Simulation summary

1. SrZnO2 [R-3m], -2% biaxial strain in the (10-10) plane: MACE-MPA-0 (machine-learned potential) average volume per atom 19.0 Å³/atom; vs expt.: unstrained SrZnO2 (Pnma): volume = 13.90 Å³/atom (diffraction)